Computed values

formula; space group; system; functional; remark; result; measured
TaMo₃; Pmma; -; DFT (PBE); -; "ρ 11.92 g cm⁻³; average nearest-neighbor distance 2.751 Å; unit cell dimension a 4.528 Å; unit cell dimension b 4.503 Å; c lattice constant 6.404 Å"; -
Ge₅SiN₈; Pm; -3.6% equibiaxial strain in (001); DFT (PBEsol); -; "unit cell dimension a 7.686 Å; unit cell dimension b 2.944 Å; c lattice constant 8.088 Å; ρ 5.181 g cm⁻³; average nearest-neighbor distance 1.783 Å; smallest first-neighbour distance of nitrogen 1.735 Å"; -
Li2Co3NbO8; R-3m; -2% uniaxial strain along [1-100]; PET-MAD-S 1.6+D3(BJ) (machine-learned potential); -; "strain-induced change in total energy 2.297 meV/atom; σ (uniaxial, tension positive) -3.874 GPa"; -
In₅GaAs₆; Cm; -; HSE06 hybrid DFT; -; calculated band gap 0.41 eV; -
PbCdS₂; P3m1; -; DFT-LDA; -; electron band mass 0.37 m_0; -
Au₃Se₂; P4̄2₁m; -; LAK; doubtful: it includes the strain energy of another functional's geometry; formation enthalpy 0.17 eV/atom; -
layered perovskite LiLaNb₂O₇; I4̄m2; -; HSEsol; -; calculated smallest direct gap 3.287 eV; -
Ga₃AlN₄; P4̄3m; +0.8% equibiaxial strain in (001); DFT (PBEsol); -; V/N 11.2 Å^3/atom; -
MnLi₃; P4/mmm; -; DFT (PBE); -; "ρ 1.879 g cm⁻³; average nearest-neighbor distance 2.776 Å; unit cell dimension a 4.911 Å; c lattice constant 2.776 Å; average of the 12 shortest interatomic distances from the Li site 2.922 Å"; -
Nb₅TiC₃B₃; P3m1; at 7.5 GPa; SCAN; -; calculated band gap 0.00 eV; -
Mg₆CdZnSe₈; Cmmm; +1% equibiaxial strain in (100); CHGNet 0.3.0 (machine-learned potential); -; V/N 21.2 Å^3/atom; -
ScAl₂BP₄; P3m1; -; PET-MAD-S 1.6 (machine-learned potential); -; V/N 19.6 Å^3/atom; -
rock-salt LiBr; -; -; PBE+D3(BJ); -; V/N 19.8 Å^3/atom; volume 20.81 Å³/atom (diffraction)
HfZr3S8; P-43m; -; DFT-LDA; without LO-TO splitting; ω_max(Γ) 392 1/cm; -
SiGe; Pm; +2% biaxial strain in the (001) plane; DFT (PBE); -; average in-plane stress (tensile positive) 3.421 GPa; -
Ge₂SSe; P2₁/m; +1.2% equibiaxial strain in (001); DFT-LDA; -; electron band mass 0.22 m_0; -
cubic AlF₃; -; -; HSE06@PBE; -; calculated band gap 9.99 eV; AlF3 (R-3c): band gap 11.0 eV (approximate value)
LuIn₂Ge; P4/mmm; -; PET-MAD-S 1.6 (machine-learned potential); -; "Hill shear modulus 29.16 GPa; VRH-averaged elastic modulus E 76.57 GPa; C11 120.3 GPa; C12 52.82 GPa; C13 47.19 GPa; C33 87.48 GPa"; -
TiTaNbCo₉; Amm2; uniaxial [100] strain of -2%; DFT (PBE); doubtful: the cells may be in different spin or electronic states, so their differences needn't come from the stated change; magnetic moment 0.00 μB per atom; -
KLaTi₂O₆; Amm2; -; PBEsol+U; -; V/N 12.0 Å^3/atom; -
AlBP₂; -; 2D form; GLLB-SC; -; calculated smallest direct gap 3.047 eV; -
Sc₃InGa₂N₆; P3m1; -; PET-OMat-S+D3(BJ) (machine-learned potential); -; V/N 10.9 Å^3/atom; -
TiOF₂; P4/mmm; -; DFT-LDA; -; calculated band gap 2.07 eV; TiOF2 (cubic, Pm-3m): band gap 2.97 eV (powder, UV-Vis diffuse reflectance)
Ti₂TaNi₆Pt₃; Pmm2; -; DFT-LDA; -; electronic density of states near the Fermi level (within about 0.4 eV) 0.574 states/eV per atom; -